Crystal & Symmetry & System & Functional & Remark & Result & experimental value \\
\hline
Ni$_{3}$GeSi & Cmcm, orthorhombic & - & PBEsol & - & DOS near E$_{F}$ (about ±0.2 eV) 0.401 states/eV per atom & - \\
SnSi3 & P3m1 & - & PBE & without LO-TO splitting & highest optical phonon frequency at Γ 449 cm⁻¹ & - \\
L11 PtPd & R$\bar{3}$m, rhombohedral & +4.5% shear strain between [11-20] and [0001] & vdW-DF-C09 & - & calculated energy band gap 0.00 eV & - \\
NiCoMn$_{2}$P$_{2}$ & Pmn2$_{1}$, orthorhombic & +4.5% biaxial strain in the (001) plane & PBEsol & - & distance from cobalt to the furthest atom in its first coordination sphere 2.769 Å; strain perpendicular to the (001) plane -2.937 % & - \\
w-BN & - & - & HSE06@PBE & - & calculated minimum vertical band gap 9.912 eV & BN (hexagonal (layered), P63/mmc): smallest direct gap 6.42 eV (film, 300 K, photocurrent excitation spectroscopy) \\
Ti$_{3}$Ca$_{2}$BaO$_{9}$ & Cmmm, orthorhombic & +1% biaxial strain in the (100) plane & PET-OMat-S (machine-learned potential) & - & E$_{strained}$ − E$_{unstrained}$ 2.493 meV per atom; average in-plane stress (tensile positive) 3.211 GPa & - \\
Ba2HfNbO6 & P4/mmm & - & r2SCAN & - & formation energy -3.36 eV/atom & - \\
CuNiRu & P3m1, trigonal & - & PET-OMat-S (machine-learned potential) & - & average volume per atom 12.3 Å³/atom & - \\
FeCoPtRh & Pmmm & - & SevenNet-0 (machine-learned potential) & - & min. optical phonon freq. at Γ (imag. as negative) 80.85 cm⁻¹ & - \\
NbC & F$\bar{4}$3m, cubic & +0.75% uniaxial strain along [111] & PBE & - & average volume per atom 14.1 Å³/atom & unstrained NbC (Fm-3m): volume 11.16 Å³/atom (diffraction) \\
AsBi$_{3}$ & Cm, monoclinic & - & rVV10 & - & min. optical phonon freq. at Γ (imag. as negative) 29.77 cm⁻¹ & - \\
Zr$_{2}$GaTlO$_{6}$ & Amm2, orthorhombic & - & HSE06@PBE & - & calculated minimum vertical band gap 3.656 eV & - \\
Ni$_{3}$Pd$_{3}$FeTi & P$\bar{4}$m2, tetragonal & - & PBEsol & - & magnetization M 0.63 μ_B/atom & - \\
Fe3PdB2 & Fmm2 & - & PET-OMat-S (machine-learned potential) & - & average volume per atom 9.9 Å³/atom & - \\
NbAgS$_{3}$ & R3c, rhombohedral & - & PBEsol & doubtful: the gap is so narrow that the bands may be inverted & effective mass of electrons 0.43 m_e & - \\
VNbTi$_{2}$Si$_{8}$ & C222, orthorhombic & - & PET-MAD-S 1.6 (machine-learned potential) & - & average volume per atom 13.7 Å³/atom & - \\
cubic TiBaO$_{3}$ & - & - & SCAN & - & average volume per atom 12.7 Å³/atom & volume 12.87 Å³/atom (diffraction) \\
CePd2Ga2 & P4/nmm & - & r2SCAN & - & average volume per atom 18.9 Å³/atom & - \\
VY$_{2}$P$_{2}$O$_{2}$ & P$\bar{6}$m2, hexagonal & at 2.5 GPa & r2SCAN & doubtful & DOS near E$_{F}$ (about ±0.2 eV) 0.183 states/eV per atom & - \\
Pd$_{2}$LaGe$_{2}$ & I4/mmm, tetragonal & -1.5% uniaxial strain along [001] & revTPSS & - & calculated energy band gap 0.00 eV & unstrained Pd2LaGe2 (I4/mmm): band gap 0 eV (a metal, no gap) \\
Ti$_{2}$HfSiO$_{8}$ & Pm, monoclinic & +1.5% uniaxial strain along [010] & r2SCAN & - & calculated energy band gap 2.17 eV & - \\
CrTa$_{2}$C$_{3}$ & P$\bar{3}$m1, trigonal & - & PET-OMat-S (machine-learned potential) & without LO-TO splitting & highest optical phonon frequency at Γ 626 cm⁻¹ & - \\
alpha-Sn$_{2}$P$_{2}$O$_{7}$ & - & -1% biaxial strain in the (001) plane & LDA & - & E$_{strained}$ − E$_{unstrained}$ 0.890 meV per atom; average in-plane stress (tensile positive) -1.018 GPa & - \\
tetragonal BaCaNb$_2$O$_6$ & P4/mmm & biaxially strained by -1% in the (001) plane & WC & - & DOS near E$_{F}$ (about ±0.2 eV) 0.242 states/eV per atom & - \\